SnIn2ZnO6 (R3) was studied in r2SCAN+rVV10, where its volume per atom equals 12 A^3/atom.
cubic InSc3 was studied in r2SCAN, where its volume per atom equals 23 A^3/atom. Experiment gives InSc3 (P63/mmc) a volume of 23.13 Å³/atom (diffraction).
Sc2GeTe4 (C2/m) was studied in r2SCAN+rVV10, where its volume per atom equals 29 A^3/atom.
Within r2SCAN, AlAsO4 (I-4) is found to have a volume per atom of 16 A^3/atom. Experimentally, AlAsO4 (P3121) has a volume of 13.63 Å³/atom (293 K, diffraction).
Cu2CaO4 (I41/a) was studied in r2SCAN, where its volume per atom equals 11 A^3/atom.
Within LDA, RuBaB (P4/nmm) is found to have a volume per atom of 25 A^3/atom.
C14 HfAl2 (P63/mmc) was studied in r2SCAN, where its volume per atom equals 17 A^3/atom.
Within r2SCAN, V3Te4 (C2/m) is found to have a volume per atom of 25 A^3/atom. In the lab, V3Te4 (C2/m) shows a volume of 22.29 Å³/atom (diffraction).
Within r2SCAN, Ru3SrO9 (P21/m) is found to have a volume per atom of 12 A^3/atom.
Within r2SCAN, YMoB4 (Pbam) is found to have a volume per atom of 11 A^3/atom. When YMoB4 (Pbam) is measured, the volume is 10.51 Å³/atom (diffraction).
Mo4O11 (Pc) was studied in r2SCAN+U, where its volume per atom equals 15 A^3/atom. As measured, Mo4O11 (Pna21) has a volume of 15.03 Å³/atom (diffraction).
Within PBEsol, Cr3GeN (P-421m) is found to have a volume per atom of 11 A^3/atom. Experimentally, it has a volume of 11.59 Å³/atom (diffraction).